Calculated properties

## WMoSe4, sheet, +3% biaxial strain in its plane
DFT-PBEsol results
ionization energy: 5.40 eV

## InAlO3 (R-3c)
revPBE results
hole effective mass (harmonic mean over directions): 1.765 m₀

## rock-salt AgF (Fm-3m), -1.2% uniaxial strain along [001]
optB88-vdW results
remark: doubtful; without LO-TO splitting
highest-frequency Γ mode without LO–TO splitting: 190 cm^-1
experimental value: unstrained AgF (NaCl structure, Fm-3m): zone-centre TO phonon = 5.1 THz

## wurtzite ZnSe (P63mc)
DFT (LDA) results
remark: without LO-TO splitting
highest-frequency Γ mode without LO–TO splitting: 231 cm^-1
experimental value: ZnSe (zinc blende, F-43m): highest zone-centre phonon = 205 cm⁻¹ (powder, 300 K, Raman scattering)